First-principles data

[PBEsol] Ca8Ni3Pt [Pm], -1.6% uniaxial strain along [001]: volume per atom = 27.8 Å³/atom
[OFR2] hexagonal titanium monotelluride [P-6m2]: volume per atom = 20.8 Å³/atom; vs experiment: TiTe (P63/mmc): volume 20.34 Å³/atom (diffraction)
[MACE-MPA-0+D3(BJ) (machine-learned potential)] monoclinic Bi2Sb4SeTe8 [Cm], +1.2% biaxial strain parallel to (001): volume per atom = 32.1 Å³/atom
[PBEsol] trigonal InGa2PAs2 [P3m1]: volume per atom = 23.6 Å³/atom
[PET-OMat-S (machine-learned potential)] tetragonal Al3PtNi4 [P4/mmm]: volume per atom = 12.3 Å³/atom
[r²SCAN] In3Al2Sb3As2 [Cm], +1% biaxial strain in the (001) plane: volume per atom = 30.2 Å³/atom
[r²SCAN] PbHfS3 [R-3]: volume per atom = 25.2 Å³/atom; vs experiment: PbHfS3 (Pnma): volume 23.40 Å³/atom (diffraction)
[HSE06] orthorhombic ZnHg2CdS4 [Fmm2]: volume per atom = 24.3 Å³/atom
[MS2] tetragonal Al4In2CdLa [P4/mmm], +3% axial strain in the [110] direction: volume per atom = 23.1 Å³/atom
[r²SCAN] trigonal cesium hexachlorouranate(IV) [P-3m1]: volume per atom = 33.1 Å³/atom; vs experiment: volume 32.61 Å³/atom (diffraction)
[optB88-vdW] hexagonal VLuN2 [P63/mmc]: volume per atom = 10.8 Å³/atom
[LDA] MgHg3S4 [R3m], +1.5% biaxial strain in the (11-20) plane: volume per atom = 24.4 Å³/atom
[PET-MAD-S 1.6+D3(BJ) (machine-learned potential)] monoclinic Pt2ZrSe6 [C2/m], +1.2% biaxial strain parallel to (001): volume per atom = 22.7 Å³/atom
[r²SCAN] tetragonal GaPt6Ta [P4/mmm]: volume per atom = 15.3 Å³/atom
[HSE06] monoclinic HgPbBaO2I2 [Cm]: volume per atom = 28.4 Å³/atom
[r²SCAN] hexagonal InAgZr [P-62m]: volume per atom = 20.4 Å³/atom
[PBEsol] In3Al2P5 [C2/m]: volume per atom = 18.6 Å³/atom
[SevenNet-l3i5 (machine-learned potential)] Zn3Cu3S5Se [P1]: volume per atom = 19.5 Å³/atom
[PBEsol] orthorhombic Al5Ag6Ti [Cmmm]: volume per atom = 16.2 Å³/atom
[MACE-MPA-0 (machine-learned potential)] LaYMn2Al6 [Fm-3m]: volume per atom = 19.1 Å³/atom
[PBEsol+D3] tetragonal carbon dioxide [P42/mnm], external pressure of 2 GPa: volume per atom = 11.8 Å³/atom; vs experiment: CO2 (Pa-3) at ambient pressure: volume 14.82 Å³/atom (150 K, diffraction)
[PBEsol] tetragonal CuRu2Nb [P4/mmm]: volume per atom = 13.7 Å³/atom
[GAM] inverse Heusler Fe2CoSi [F-43m], +1% biaxial strain in the (001) plane: volume per atom = 11.0 Å³/atom
[EAM (force field)] tetragonal Al5W2Ti [P4/mmm]: volume per atom = 17.0 Å³/atom
[PET-OMat-S (machine-learned potential)] orthorhombic Al4GaY2Si [Amm2], +0.75% biaxial strain parallel to (001): volume per atom = 19.4 Å³/atom
[HSE06] Mg2Hg2SSe3 [R3m], -1.5% uniaxial strain along [1-100]: volume per atom = 26.8 Å³/atom
[PBEsol] tetragonal SnTiO4 [I-4m2]: volume per atom = 12.6 Å³/atom
[LAK] CaPtN [P42/mmc]: volume per atom = 17.5 Å³/atom
[EAM (force field)] tetragonal PtPd2W [I4/mmm], +1.5% biaxial strain parallel to (001): volume per atom = 15.8 Å³/atom
[PBEsol] rhombohedral Pb4SSe2Te [R3m]: volume per atom = 28.8 Å³/atom
[HSE06] Pb2ZrSnO6 [Pmm2], -1% biaxial strain in the (001) plane: volume per atom = 14.0 Å³/atom
[PET-OMat-S (machine-learned potential)] CeSi2 [I41/amd]: volume per atom = 19.7 Å³/atom